Q: What does HSE06 give for Li4ZnBr6 (Cc)?
A: The calculated band gap is 5.4 eV.

Task: estimate the r2SCAN result for Sr3In4Sn4 (Immm).
Answer: calculated band gap 0.0 eV

Task: estimate the HSE06 result for GaAl2N3 (Cm).
Answer: calculated band gap 4.7 eV
In experiments on GaAl2N3 (alloy, P63mc), the band gap is 4.87 eV (film, optical transmittance and reflectance).

Q: What does HSE06 give for AlVO3 (P1)?
A: The calculated band gap is 2.2 eV.

Task: estimate the HSE06 result for Sr2CoInO5 (Cmc21).
Answer: calculated band gap 3.3 eV

Task: estimate the HSE06 result for NaCuCrTe3 (P21/m).
Answer: calculated band gap 0.0 eV

Task: estimate the r2SCAN result for Sr3Ni3Cu (Cmcm).
Answer: calculated band gap 0.0 eV

Q: What does HSE06 give for Fe5O3F7 (C2)?
A: The calculated band gap is 1.4 eV.

Task: estimate the r2SCAN+rVV10 result for Y6Rh2AuTe3 (C2/m).
Answer: calculated band gap 0.0 eV

Q: What does r2SCAN+rVV10 give for Rb3YSc2Te6 (C2/m)?
A: The calculated band gap is 1.3 eV.

Q: What does HSE06 give for RbLiFe2I8 (P-3)?
A: The calculated band gap is 2.2 eV.

Q: What does HSE06 give for CaAcPS (R3m)?
A: The calculated band gap is 1.6 eV.

Task: estimate the HSE06 result for beta-AgVO3 (C2/m).
Answer: calculated band gap 3.3 eV

Q: What does r2SCAN+U+rVV10 give for VF4 (Pbam)?
A: The calculated band gap is 2.2 eV.

Q: What does r2SCAN give for RbAsClF3 (P-1)?
A: The calculated band gap is 5.0 eV.

Q: What does HSE06 give for Cs3Pm2BiSe6 (C2/m) (remark: 4f levels left out)?
A: The calculated band gap is 2.9 eV.

Q: What does HSE06 give for Y2Ti2O5Te2 (I4/mmm)?
A: The calculated band gap is 0.0 eV.

Q: What does HSE06 give for Cs2HfTe3O12 (R-3m)?
A: The calculated band gap is 3.4 eV.

Task: estimate the r2SCAN result for Nb10Ge6N (P-31m).
Answer: calculated band gap 0.0 eV

Q: What does HSE06 give for Sr4Zr4O11 (Pm)?
A: The calculated band gap is 0.7 eV.

Task: estimate the HSE06 result for Hf2CBrCl (P3m1).
Answer: calculated band gap 0.0 eV

Task: estimate the r2SCAN result for Ti4Pd5Ag (P4/mmm).
Answer: calculated band gap 0.0 eV

Task: estimate the HSE06 result for Cs2AgPtO4 (Amm2).
Answer: calculated band gap 1.3 eV

Q: What does HSE06 give for Sr4AsBr5 (C2/m)?
A: The calculated band gap is 2.6 eV.